DFT results

formula; space group; system; theory; remark; result; experiment
wurtzite InN; P63mc; -; vdW-DF-cx; -; "shear modulus (isotropic average) 51.8 GPa; polycrystalline elastic modulus E 138 GPa; Poisson coefficient ν in the isotropic approximation 0.327; C11 209 GPa; C12 105 GPa; C13 87.4 GPa"; "C12 104 GPa (wurtzite, 300 K); InN (P63mc): C11 225 GPa (film, grazing-incidence inelastic x-ray scattering), C13 108 GPa (film, grazing-incidence inelastic x-ray scattering)"
alpha-yttrium trialuminide; -; -; optB86b-vdW; -; heat of formation -0.47 eV atom⁻¹; formation enthalpy -185.6 kJ/mol, or -0.4809 eV/atom (Calvet calorimetry)
HgIn2Te4; I-42m; -; PBEsol; -; "lattice parameter a 6.179 angstrom; c 12.544 angstrom"; a = 6.186, c = 12.37 Å (defect stannite)
zinc-blende aluminum arsenide; -; -; HSE06; -; calculated band gap Eg 2.10 eV; band gap 2.16 eV (298 K)
praseodymium hexaboride (PrB6); Pm-3m; -; HSE06; -; lattice parameter a 4.131 angstrom; a = 4.13 Å (cubic, X-ray diffraction)
half-Heusler zirconium nickel tin; F-43m; -; BEEF-vdW; -; heat of formation -0.64 eV atom⁻¹; -
cubic sodium chlorate; -; -; HSE06; -; heat of formation -0.63 eV atom⁻¹; formation enthalpy -358.7 kJ/mol, or -0.74352 eV/atom (298 K)
C54-titanium disilicide; -; -; HSEsol; -; cell volume per atom 13.6 Å3/atom; volume 14.14 Å³/atom (diffraction)
rock-salt nickel monoxide; -; -; revPBE+D3; D3 may have made this false; high-frequency dielectric constant 15.9; electronic permittivity 5.4
cubic double perovskite Ba2YbTaO6; -; -; HSEsol; -; local spin moment on Yb 0.98 Bohr magnetons; -
B20 PtAl; P213; -; PBE+D3; -; cell volume per atom 14.4 Å3/atom; -
rhombohedral nickel monosulfide; -; -; r²SCAN-L; -; heat of formation -0.42 eV atom⁻¹; formation enthalpy -82 kJ/mol, or -0.425 eV/atom (millerite, 298.15 K)
hexagonal Sc3In; P63/mmc; -; vdW-DF2; -; "lattice parameter a 6.486 angstrom; c 5.293 angstrom"; a = 6.42, c = 5.18 Å (X-ray diffraction)
antifluorite Mg2Sn; Fm-3m; -; revPBE+D3; -; incompressibility 47 GPa; bulk modulus 41.66 GPa (298 K, adiabatic)
K2Ce(PO4)2; I41/amd; -; PBEsol; -; "lattice parameter a 6.844 angstrom; c 17.752 angstrom"; a = 7.032, c = 16.68 Å (diffraction)
tistarite (titanium sesquioxide); -; -; HSE06+D3; -; cell volume per atom 10.2 Å3/atom; volume 10.53 Å³/atom (diffraction)
alpha-indium(I) chloride; P213; geometry optimized at the r²SCAN+rVV10 level; B3LYP; it relaxed far from the starting structure; calculated lowest direct bandgap 3.19 eV; -
Eu2W3O12; C2/c; -; r²SCAN0; -; magnetization M 0.71 Bohr magnetons per atom; -
spinel mercury chromium selenide; -; -; BLYP; -; lattice parameter a 11.122 angstrom; a = 10.753 Å (cubic)
CsCl-type LuPd; -; -; r²SCANh; -; magnetization M 0.00 Bohr magnetons per atom; -
mercuric telluride (HgTe); F-43m; -; optB86b-vdW; -; incompressibility 38 GPa; bulk modulus 43 GPa (zincblende)
BaCrO4; Pnma; -; PBE; -; cell volume per atom 16.0 Å3/atom; volume 15.38 Å³/atom (diffraction)
cadmium telluromolybdate (CdMoTeO6); P-421m; -; vdW-DF2; -; cell volume per atom 15.4 Å3/atom; volume 14.07 Å³/atom (293 K, diffraction)
MgCu2-type ZrZn2; -; -; PBE; -; magnetization M 0.29 Bohr magnetons per atom; saturation moment per atom 0.05667 μB (quoted from earlier work)
B1 rubidium iodide; -; -; PBE0; -; "C33 23.2 GPa; C44 3.1 GPa; C66 3.1 GPa"; C44 2.8 GPa (295 K)
nickel orthoborate kotoite; -; -; r²SCAN+U, with HSE06's ε∞; -; εs 7.3; -
Pb4FeSb6S14; P21/c; -; rVV10; -; cell volume per atom 24.5 Å3/atom; volume 24.14 Å³/atom (diffraction)
pyrite-type silicon diphosphide; Pa-3; -; HSE06; -; lattice parameter a 5.692 angstrom; a = 5.704 Å (cubic pyrite-type, powder X-ray diffraction)
cubic barium fluoride; -; -; RPBE; -; incompressibility 45 GPa; bulk modulus 57.6 GPa
MgAgAs-type ErPdSb; -; -; r²SCAN+D4; -; incompressibility 103 GPa; -
inverse spinel copper(II) ferrite; Imma; -; LDA; -; "lattice parameter a 5.467 angstrom; unit cell dimension b 5.638 angstrom; c 8.447 angstrom"; -
rock-salt rubidium fluoride; Fm-3m; -; optB88-vdW; without LO-TO splitting; maximum zone-center phonon frequency (no LO-TO splitting) 162 cm-1; highest zone-centre phonon 156 cm⁻¹ (far-infrared reflection)